Formula & measured & Method & Computed band gap [eV] \\
\hline
β-GaAlO$_{3}$ & GaAlO3 (alloy, R-3c): band gap 6.45 eV (film, XPS energy-loss onset) & an optimally tuned hybrid with spin-orbit coupling & 6.5 \\